At the PBEsol level, wurtzite aluminium nitride in P63mc, No. 186 (under biaxial strain of +0.5% in the (10-10) plane) shows a calculated min. direct gap of 3.936 eV. When unstrained AlN (2H, P63mc) is measured, the band gap is 6.2 eV (direct).
According to MACE-MPA-0 (machine-learned potential), rhombohedral InGa2AlO6 in R3, No. 146 has a lowest optical-branch frequency at the BZ center (negative for an imaginary mode) of 140.4 cm⁻¹.
At the r2SCAN level, Cs4V5O12 in P-3m1 shows a net magnetic moment μ of 0.24 Bohr magnetons per atom.
At the Tersoff (force field) level, wurtzite gallium monoarsenide in P63mc, No. 186 (uniaxial strain ε = +2.4% along [0001]) shows an E_strain of 4.013 meV per atom and a uniaxial stress (tension positive) of 2.391 GPa.
According to PBE+D3(BJ), 1T-stannic selenide in P-3m1, No. 164 has a volume per atom of 25.6 Å3/atom. Experimentally, it has a volume of 25.73 Å³/atom (diffraction).
According to PBEsol, a nanosheet of ordered In0.5Ga0.5S (fixed InGaSe2 cell) has an avg. NN distance r_NN of 2.472 Å, an out-of-plane distance between the outermost atoms of 4.744 Å and an avg. NN distance at the S site (3 neighbors) of 2.472 Å.
At the HSE06@PBE level, spinel trisilicon tetranitride shows a calculated energy band gap of 4.74 eV. In the lab, it shows a band gap of 5.05 eV (γ, spinel, direct).
At the LDA level, Cd2Bi in P6/mmm (on the lattice of In2Bi) shows an average Fermi velocity of 8.262 10⁵ m/s.
According to MACE-MPA-0 (machine-learned potential), trigonal RhCo6Ni5 in P3m1, No. 156 has a volume per atom of 11.3 Å3/atom.
According to LDA, GaAlN2 in P3m1 has a calculated min. direct gap of 2.625 eV.
According to PBE, La2RuInO6 in I4/m has an electronic DOS in a window of about ±0.2 eV centered on the Fermi energy of 0.549 states/eV per atom, a near-E_F spin polarization of -99.05 % and a maximum site-projected spin moment of 0.750 μ_B.
At the SevenNet-0 (machine-learned potential) level, Ca2ScVO6 in I4/m (+1% biaxial strain in the (001) plane) shows an E_strain of 1.709 meV per atom and a direction-averaged in-plane stress σ_ip (positive for tension) of 2.269 GPa.
According to PBEsol, tetragonal rubidium iron tetrafluoride (RbFeF4) in P4/mmm, No. 123 has a maximum site-projected spin moment of 3.755 μ_B.
At the PBE level, TaW2 in Fmmm shows an electronic DOS in a window of about ±0.2 eV centered on the Fermi energy of 0.438 states/eV per atom and an average Fermi velocity of 7.792 10⁵ m/s.
At the WC level, cubic Fe7W in Im-3m, No. 229 (shear strain of +2.25% between the [110] and [001] directions) shows a net magnetic moment μ of 1.71 Bohr magnetons per atom.
At the PBE level, CdGeN2 in P21/c shows a calculated min. direct gap of 0.754 eV.
According to B3PW91, trigonal ordered Cs0.5Rb0.5Cl in P-3m1, No. 164 has a calculated energy band gap of 6.79 eV.
According to LDA, orthorhombic NiPdSi2 in Pmc21, No. 26 has a volume per atom of 13.0 Å3/atom.
At the LDA level, rhombohedral SbBN2 in R32, No. 155 (under 12 GPa pressure) shows a volume per atom of 12.5 Å3/atom.
At the PBE level, orthorhombic rubidium dihydrogen orthophosphate in Fdd2, No. 43 shows a VRH shear modulus G of 12.26 GPa, a Hill-averaged Young's modulus of 30.88 GPa and a ΔE relative to P21/c of -6.19 meV per atom.
At the optB88-vdW level, 1T-hafnium(IV) selenide in P-3m1, No. 164 shows a calculated min. direct gap of 1.535 eV. Experiment gives it a smallest direct gap of 2.02 eV (1T, reflectivity).
According to PBE, bcc molybdenum has an electronic DOS in a window of about ±0.2 eV centered on the Fermi energy of 0.630 states/eV per atom, an average Fermi velocity of 7.746 10⁵ m/s, a VRH shear modulus G of 117.3 GPa, a Hill-averaged Young's modulus of 305.9 GPa, an elastic stiffness constant C11 of 460.1 GPa and an elastic stiffness constant C12 of 160.7 GPa. Measurements on it find a shear modulus of 122 GPa (298 K), a Young's modulus of 320 GPa (bcc, 293 K), a C11 of 465 GPa (bcc, single crystal) and a C12 of 168 GPa (single crystal, 298 K).
At the r²SCAN+D3(BJ)-ATM level, rhombohedral CuScPCl in R3m, No. 160 (fixed CuScAsCl cell) shows an average Fermi velocity of 2.658 10⁵ m/s, a near-E_F spin polarization of 66.60 % and a maximum site-projected spin moment of 0.180 μ_B.
According to PBE+D3(BJ), hexagonal ordered InSe0.5S0.5 in P-6m2, No. 187 (ordered P-6m2 structure with 0% unlike-atom pairs) has an E_rel (reference: P-6m2 ordering, 33% unlike pairs) of -0.720 meV per atom.
At the r²SCAN+D3(BJ) level, trigonal tellurium (under biaxial strain of +0.8% in the (0001) plane) shows a volume per atom of 34.6 Å3/atom. In the lab, unstrained Te (P3121) shows a volume of 34.00 Å³/atom (diffraction).
According to PBEsol, Zr2SC MAX phase in P63/mmc has a volumetric mass density of 6.280 g/cm^3, an avg. NN distance r_NN of 2.392 Å, a unit-cell edge length a of 3.382 Å, a lattice parameter c of 12.09 Å and an avg. NN distance at the Zr site (3 neighbors) of 2.305 Å. As measured, it has a density of 6.2 g/cm³ (theoretical density from lattice parameters) and a = 3.41, c = 12.148 Å (powder XRD).
According to PBE, cubic Mg3Co2Ga in Fd-3m, No. 227 has a volume per atom of 15.8 Å3/atom.
According to PBE, RbZn2BO3F2 in R32 has a volumetric mass density of 3.233 g/cm^3, an avg. NN distance r_NN of 1.802 Å, a unit-cell edge length a of 4.986 Å, a lattice parameter c of 22.40 Å and an avg. NN distance at the Zn site (4 neighbors) of 1.957 Å.
According to LDA, trigonal WVS2Se2 in P3m1, No. 156 (fixed WMoS2Se2 cell) has a net magnetic moment μ of 0.00 Bohr magnetons per atom.
At the optB88-vdW level, hafnium nickel stannide half-Heusler (uniaxial strain ε = -1.5% along [111]) (remark: without LO-TO splitting) shows a top zone-centre optical mode of 210 cm⁻¹.
At the PBEsol level, a nanosheet of Cr3Te4 shows a net magnetic moment μ of 1.43 Bohr magnetons per atom.
At the PBE level, monoclinic HfZr3C2N2 in Cm, No. 8 (under biaxial strain of +1.5% in the (100) plane) shows a maximum distance from Zr to its first-shell neighbors of 2.372 Å and a perpendicular strain ε_⊥ along the (100) normal of -0.890 %.